Simulation summary

PBEsol+SOC gives UBi2O6 [P-3m1] (+2% biaxial strain in the (0001) plane) a volume of 14.0 Å³ per atom.
MEAM (force field) gives CrCo2 [Cm] (at 8 GPa) a volume of 10.8 Å³ per atom.
CHGNet 0.3.0 (machine-learned potential) predicts that Gd2Mn2O7 [C2/m] (remark: doubtful: it relaxed to a cell whose proportions differ from the given one's by over 8%) has a volume of 15.3 Å³ per atom.
SevenNet-0 (machine-learned potential) gives Sc4RuNi2Zn [R-3m] a volume of 16.9 Å³ per atom.
LDA gives BaSrSTe [R3m] a volume of 32.9 Å³ per atom.
PBEsol predicts that NbSTe [F-43m] has a volume of 23.9 Å³ per atom.
Experiment gives C6H8N2O2 (P21/c) a volume of 8.64 Å³/atom (173 K, diffraction). HSE06+D3 gives C6H8N2O2 [P21/c] a volume of 8.6 Å³ per atom.
SevenNet-l3i5 (machine-learned potential) predicts that Fe3Al2Si [P-3m1] (-1% biaxial strain in the (0001) plane) has a volume of 11.1 Å³ per atom.
r²SCAN+rVV10 gives In2Bi2Se5 [P-3m1] a volume of 27.2 Å³ per atom.
rVV10 predicts that C4H4I2CdN2 [C2/c] has a volume of 16.2 Å³ per atom.
r²SCAN gives Zr2PdSi2 [C2/m] a volume of 17.1 Å³ per atom.
SOGGA11 gives YC [Cmcm] a volume of 16.5 Å³ per atom.